Calculated properties

## Lu1 N2 O1 Ta1 (Pmc2_1)
HSE06 results
computed band gap: 2.5 eV

## orthorhombic ZnGeN2, ε_biax = +0.75% in the (001) plane
HSE06 results
computed band gap: 3.2 eV
experiment: unstrained ZnGeN2 (Pna21): band gap = 3.2 eV

## Cd2 Hg1 Mg2 Se1 Te4 (Cm), ε_biax = -1% in the (010) plane
PBEsol results
computed band gap: 0.8 eV

## TiTa2VC2 (Pm)
HSE06 results
computed band gap: 0.0 eV

## Ge4 S2 Se1 Te1 (Cm), pressurized to 2 GPa
B3LYP results
computed band gap: 0.8 eV

## S4 Se1 Sn1 (P2/m)
PBE0 results
computed band gap: 2.3 eV

## Bi4 Ge1 Te7 (P-3m1), shear strain of +4.5% between the [1-100] and [0001] directions
LDA results
computed band gap: 0.4 eV
experiment: unstrained Bi4 Ge1 Te7 (P-3m1): band gap = 0.21 eV (electrical resistivity)

## RbZn2AlS4 (I-42m)
HSE06 results
computed band gap: 2.5 eV

## Mo3 Ti5 (Im-3m)
r2SCAN results
computed band gap: 0.0 eV
experiment: Ti0.625Mo0.375 (alloy, bcc, Im-3m): band gap = 0 eV (a metal, no gap)

## AgCu2AsTe4 (Pmn21)
PBEsol results
computed band gap: 0.0 eV

## Ag1 Cu3 In2 (P3m1)
r2SCAN-L results
computed band gap: 0.0 eV

## Pb2O3 (P21/c)
HSE06 results
computed band gap: 2.0 eV

## Ag4 Ga1 Mg1 Zn2 (P4/mmm)
HSE06 results
remark: doubtful: it relaxed to a cell whose proportions differ from the given one's by over 8%
computed band gap: 0.0 eV

## NaNO2 (Amm2)
HSEsol results
computed band gap: 3.2 eV
experiment: NaNO2 (phase not stated): optical gap = 3.14 eV (single crystal, 298 K, approximate value, ferroelectric phase, intrinsic absorption edge)

## Bi2 O6 Sr1 Zr1 (R3), pressurized to 6 GPa
HSE06 results
computed band gap: 4.1 eV

## S1 Zn1 (P3m1)
HSE06 results
computed band gap: 3.4 eV
experiment: S1 Zn1 (β, F-43m): band gap = 3.6 eV (0 K)

## I2 O4 Pb3 Te1 (Amm2)
r2SCAN+rVV10 results
computed band gap: 2.1 eV

## CClN (Pmmn), at 6 GPa
HSE06+D3 results
computed band gap: 6.3 eV

## LaMgZn2 (Amm2)
rev-vdW-DF2 results
computed band gap: 0.0 eV
experiment: LaMgZn2 (phase not stated): band gap = 0 eV (a metal, no gap)

## MgPt3O8 (R-3m)
HSE06+D3(BJ) results
computed band gap: 0.0 eV

## Ag1 Bi1 S1 Se1 (P3m1), in the YAgSeS lattice
HSE06 results
computed band gap: 0.8 eV

## Rh2PdGa (I4/mmm)
HSE06 results
computed band gap: 0.0 eV

## AuAsSe4 (P-1)
HSE06+D3(BJ) results
computed band gap: 1.4 eV

## Li2HgSnSeTe3 (Cm), +2.4% uniaxial strain along [010]
evGW@r2SCAN results
computed band gap: 1.5 eV

## In2 S1 Sn1 (I-42d), ε_biax = +0.75% in the (001) plane
LDA results
computed band gap: 0.0 eV

## I4 In1 Na2 Tl1 (P2/m)
LDA results
computed band gap: 2.2 eV

## Mg2 Si1 (Fm-3m), uniaxial [001] strain of -2.4%
PBEsol+D3(BJ) results
computed band gap: 0.0 eV
experiment: unstrained Mg2 Si1 (Fm-3m): band gap = 0.78 eV (optical indirect gap)

## Ruddlesden-Popper Sr3Fe2O6, shear strain of +1.5% between the [001] and [110] directions
WC results
remark: not the ground state
computed band gap: 0.0 eV

## A15 Mo3Sn (Pm-3n), +1.6% biaxial strain in the (110) plane, other dimensions held
HSE06 results
computed band gap: 0.0 eV

## Nb1 Pd3 Ta1 (Cmcm), in the TaNbAu3 lattice
PBEsol results
computed band gap: 0.0 eV

## Ca2VN3 (C2/c)
HSEsol results
computed band gap: 1.3 eV

## V4ZnAlC2 (P-6m2), on the lattice of V4AuAlC2
HSE06 results
computed band gap: 0.0 eV